First-principles data

With r2SCAN meta-GGA, we obtain for Sc2CH2 (I-4m2) a calculated electronic band gap of 1.04 eV.

Calculations on ZrVMoSi6 (P2) (-0.8% biaxial strain in the (001) plane) with RPBE yield a calculated electronic band gap of 0.00 eV.

With HSE06 hybrid DFT, we obtain for SnPbSi6 (R3m) (remark: doubtful: the k-points may have missed a band edge, or a crossing of bands) a calculated electronic band gap of 0.21 eV.

In experiments on ZnS0.5Te0.5 (alloy), the band gap is 2.36 eV. Calculations on ordered ZnS0.5Te0.5 (P3m1) (ordering with P3m1 symmetry, 12% of pairs unlike) with DFT (PBE) yield a calculated electronic band gap of 0.24 eV.

Calculations on ScIn3O6 (R3) with GLLB-SC yield a calculated electronic band gap of 4.29 eV.

Experiment gives Bi2Sn2O7 (phase not stated) at ambient pressure an optical gap of 2.79 eV (powder, direct-transition Tauc plot, UV-vis diffuse reflectance). With HSE06@PBE, we obtain for pyrochlore Bi2Sn2O7 (Fd-3m) (at p = 3 GPa) a calculated electronic band gap of 3.84 eV.

With HSEsol, we obtain for Cd2Zn3S4Se (R3m) a calculated electronic band gap of 1.73 eV.

In the lab, BN (P63/mmc) shows a band gap of 5.96 eV (hexagonal). Calculations on hexagonal BN with rVV10 yield a calculated electronic band gap of 3.55 eV.

With DFT (PBE), we obtain for Al2B3N5 (C2) a calculated electronic band gap of 3.34 eV.

Calculations on HfSiC2 (P6_3mc) with SCAN yield a calculated electronic band gap of 1.37 eV.

Calculations on VSn3S6Se2 (P2/m) (+1.6% biaxial strain in (001), no Poisson relaxation) with PBE+D3(BJ) yield a calculated electronic band gap of 0.00 eV.

Calculations on In2NAs (Pmn2_1) with PBE+D3(BJ) yield a calculated electronic band gap of 0.00 eV.

With GW (G0W0 from PBE), we obtain for TiSiC2 (P3m1) a calculated electronic band gap of 1.78 eV.

As measured, GeO2 (rutile, P42/mnm) at ambient pressure has a band gap of 4.68 eV. Calculations on rutile GeO2 (P42/mnm) (at 9 GPa) with DFT (PBEsol) yield a calculated electronic band gap of 2.01 eV.

Calculations on BaAl2HfO6 (P4/mmm) (at p = 2.5 GPa) with HSE06@PBE yield a calculated electronic band gap of 3.84 eV.

With DFT-LDA, we obtain for Al2S2Se (P-3m1) a calculated electronic band gap of 0.28 eV.

With PBE0@PBE, we obtain for a 2D slab of ordered InTe0.5Se0.5 a calculated electronic band gap of 2.44 eV.

Calculations on Mg3HgSTe3 (P3m1) with HSE03 yield a calculated electronic band gap of 1.19 eV.

With SCAN, we obtain for TaMoS2Te2 (P-6m2) (uniaxially strained by +0.8% along [0001]) a calculated electronic band gap of 0.00 eV.

As measured, unstrained Cu3AsS4 (Pmn21) has a band gap of 1.24 eV. With r2SCAN meta-GGA, we obtain for orthorhombic Cu3AsS4 ((001)-plane biaxial strain: +1.6%) (remark: doubtful: the gap is so narrow that the bands may be crossed or inverted) a calculated electronic band gap of 0.13 eV.

With DFT (PBEsol), we obtain for rhombohedral MoS2 ((0001)-plane biaxial strain: +0.5%) a calculated electronic band gap of 0.73 eV.

As measured, unstrained WO3 (P21/c) has a band gap of 2.72 eV. Calculations on WO3 (P4/nmm) ((001)-plane biaxial strain: +1.5%) with GW (G0W0 from PBE) yield a calculated electronic band gap of 1.01 eV.

Experimentally, unstrained InS (Pnnm) has a band gap of 1.9 eV (single crystal, 300 K, optical measurements). With B3LYP, we obtain for InS (P63/mmc) (on the lattice of InSe) a calculated electronic band gap of 1.48 eV.

Calculations on Pb2TiHfO6 (I4mm) with HSE06 hybrid DFT yield a calculated electronic band gap of 3.47 eV.

Calculations on Y2Sc3Al2InN8 (Pmm2) (+3.6% shear strain between [100] and [010]) with HSE06+D3(BJ)-ATM yield a calculated electronic band gap of 1.67 eV.

With HSE06@PBE, we obtain for CaMg2Bi2 (P-3m1) (+1% biaxial strain in the (0001) plane, other dimensions held) a calculated electronic band gap of 1.03 eV.

With GW (G0W0 from PBE), we obtain for LiNbO2 (P63/mmc) (+1% biaxial strain in the (11-20) plane, other dimensions held) a calculated electronic band gap of 2.35 eV.

Experiment gives MoWS2Se2 (alloy, P63/mmc) an optical gap of 1.74 eV (nanostructure, UV-Vis absorbance). With DFT-LDA, we obtain for MoWS2Se2 (P-6m2) ((0001)-plane biaxial strain: -0.75%) a calculated electronic band gap of 0.80 eV.

With WC, we obtain for GaAl6BAs8 (P-42m) a calculated electronic band gap of 0.66 eV.

With AM05, we obtain for SrZrO3 (Imma) (cell parameters taken from SrRuO3) a calculated electronic band gap of 3.79 eV.

In the lab, Si0.5Ge0.5 (alloy, amorphous) shows an optical gap of 1.43 eV (film, hydrogenated a-Si,Ge:H, about 50 at.% Ge, magnetron sputtered, Tauc plot). With HSE06 hybrid DFT, we obtain for wurtzite Si0.5Ge0.5 (P6_3mc) ((0001)-plane biaxial strain: +1.2%) a calculated electronic band gap of 0.88 eV.

Calculations on a sheet of Sb2Se3 with HSE06@PBE yield a calculated electronic band gap of 0.98 eV.